Computed values

crystal & space group & case & functional & remark & result & lab value \\
\hline
RhCuH4 & P4/mmm & - & r2SCAN & - & average volume per atom 6.6 Å³/atom & - \\
Y2MgTe4 & P2/m & - & r²SCAN+rVV10 & - & net spin moment 0.00 Bohr magnetons per atom & - \\
tetragonal LiNi$_{2}$CrO$_{4}$ & I4/mmm & - & r²SCAN+U & - & net spin moment 0.00 Bohr magnetons per atom & - \\
rhombohedral Li$_{9}$Lu & R-3m & NM calculation & r2SCAN & - & E$_{f}$ 0.10 eV/atom & - \\
hexagonal ThCoP & P-6m2 & - & r²SCAN, from the optical spectrum & - & plasma frequency ω$_{p}$ of the free electrons 2.88 eV & - \\
orthorhombic Co$_{2}$Ir & Pnma & - & PBE & - & average volume per atom 12.2 Å³/atom & - \\
2H-MoSeS & P63mc & - & r²SCAN+rVV10 & - & calculated minimum direct energy gap 1.63 eV & - \\
ZrTiO4 & Pnc2 & - & PBEsol & - & net spin moment 0.00 Bohr magnetons per atom & - \\
tetragonal TlAlSe$_{2}$ & I4/mcm & - & DD-RSH-CAM with spin-orbit coupling & - & calculated DD-RSH-CAM minimum direct gap minus fundamental gap 0.05 eV & - \\
rhombohedral LiHF$_{2}$ & R-3m & - & rev-vdW-DF2 & - & average volume per atom 8.6 Å³/atom & - \\
tetragonal Li$_{10}$Sc$_{3}$TeBr$_{17}$ & I-4c2 & - & r²SCAN, of the electrons alone, at long wavelengths & - & refractive index 1.912; birefringence δ 0.116 & - \\
AlB2-type BaGa$_{2}$ & - & - & r2SCAN & - & resistivity ρ at 300 K 84.5 μΩ cm & - \\
hexagonal Li$_{2}$BeSi & P6$_{3}$mc & - & r2SCAN & - & average volume per atom 13.9 Å³/atom & - \\
trigonal Dy$_{4}$O$_{3}$Cl$_{6}$ & P-31m & - & r²SCAN+rVV10 & 4f levels left out & calculated band gap E$_{g}$ 4.80 eV & - \\
orthorhombic ScSn$_{4}$ & Cmcm & wavelength: 633, thickness: 10 & PBEsol, for the best-conducting or the mean polarisation & - & first plasmon energy E$_{p}$ (best-conducting or mean polarisation) 13.86 eV & - \\
NiSi3P4 & I-42m & - & Boltzmann equation in r²SCAN & - & lattice thermal conductivity (κ$_{xx}$ + κ$_{yy}$ + κ$_{zz}$)/3 at 300 K in r2SCAN 46.3 W/(m·K) & thermal conductivity 10 W/(m K) (polycrystal, 300 K, PPMS thermal transport option) \\